First-principles data

* MnGaAl3 (space group Imma): optPBE-vdW DOS near EF (about ±0.2 eV) 0.424 states/eV per atom, spin polarization P close to the Fermi level -1.70 %, largest local magnetic moment (spin contribution) 0.600 Bohr magnetons
* Fe7Al (space group Fm-3m): DFT-r2SCAN net magnetic moment μ 2.34 Bohr magnetons per atom
* Y3Co2Si3 (space group C2/m): MACE-MPA-0 (machine-learned potential) mean atomic volume 18.8 Å3/atom
* Mg2ZrPbO6 (space group R3): MACE-MPA-0 (machine-learned potential) stiffness matrix element C44 71.50 GPa, ν_VRH 0.280, speed of sound (longitudinal, polycrystalline) 6.275 km s⁻¹, transverse elastic wave velocity in the polycrystal 3.470 km s⁻¹, θD from elastic constants 498.9 K
* Nb12MoW3 (space group I4/mmm), -0.5% biaxial strain in the (001) plane: MACE-MPA-0 (machine-learned potential) mean atomic volume 17.5 Å3/atom
* Sc6Sn2N (space group P-3m1): DFT-PBEsol formation energy per atom -0.93 eV atom⁻¹
* K2NbVS4 (space group P-6m2): DFT-PBEsol formation energy per atom -1.17 eV atom⁻¹
* SbSeBr (space group P3m1): HSE06+D3 calculated E_gap 1.44 eV; vs experiment: SbSeBr (Pnma): band gap 1.92 eV (single crystal, photoconductivity spectrum)
* L10 VRh, +1% uniaxial strain along [100]: TASK DOS near EF (about ±0.2 eV) 1.017 states/eV per atom, average vF 4.624 10⁵ m/s
* Co4RhVS8 (space group R3m): PET-OMat-S (machine-learned potential) mean atomic volume 15.5 Å3/atom
* Sr3MoO6 (space group C2/m), at 10 GPa: DFT-HSE06 a 9.806 Å, lattice constant b 5.708 Å, lattice parameter c 5.878 Å, crystal density 5.511 g/cc, average nearest-neighbor distance 2.047 Å, distance from oxygen to the closest atom in its first coordination shell 1.890 Å
* LiBa4TaNb2O12 (space group I4/mmm): MS1 (remark: doubtful: it includes the strain energy of another functional's geometry) formation energy per atom -3.00 eV atom⁻¹
* Li2Ge4O9 (space group Pca21): DFT-HSE06 mean atomic volume 11.5 Å3/atom; vs experiment: volume 11.36 Å³/atom (150 K, diffraction)
* Mg2CdZnS4 (space group P3m1), +2.4% biaxial strain in the (0001) plane, other dimensions held: DSH calculated lowest direct band-gap energy E_dir 3.625 eV
* CBrF3 (space group Cmc21): SevenNet-l3i5+D3(BJ) (machine-learned potential) formation energy per atom -1.41 eV atom⁻¹
* TaIr3 (space group I4/mmm): DFT-PBEsol transverse elastic wave velocity in the polycrystal 3.155 km s⁻¹, θD from elastic constants 425.7 K
* hexagonal SrNiO3 (space group P6_3/mmc), +3% uniaxial strain along [1-100]: DFT-r2SCAN (remark: doubtful) CBM effective mass 1.47 m_0
* TaCo4Al3 (space group I4/mmm): r2SCAN+rVV10 net magnetic moment μ 0.28 Bohr magnetons per atom
* anti-CdCl2-type Cs2O, +3% biaxial strain in the (0001) plane: PBE0@PBE calculated lowest direct band-gap energy E_dir 3.584 eV; vs experiment: unstrained Cs2O (R-3m): smallest direct gap 2.2 eV (powder, 4.2 K, optical absorption)
* Sr2ZnO2Cl2 (space group C2/m): SevenNet-l3i5 (machine-learned potential) formation energy per atom -2.28 eV atom⁻¹
* Sc3CuSiS7 (space group P6_3), +3.38% shear strain between [1-100] and [11-20]: DFT-HSE06 calculated E_gap 2.58 eV
* YC12 (space group Fm-3m), on the lattice of YB12: DFT-r2SCAN DOS near EF (about ±0.4 eV) 0.333 states/eV per atom
* Fe2WCSn (space group P4/mmm): DFT-r2SCAN incompressibility 194 GPa
* Ga7As4Sb3 (space group R3): DFT-r2SCAN stiffness matrix element C13 28.40 GPa, stiffness matrix element C33 132.7 GPa, stiffness matrix element C44 36.79 GPa, ν_VRH 0.231, Vickers hardness (empirical model) 6.220 GPa, speed of sound (longitudinal, polycrystalline) 4.662 km s⁻¹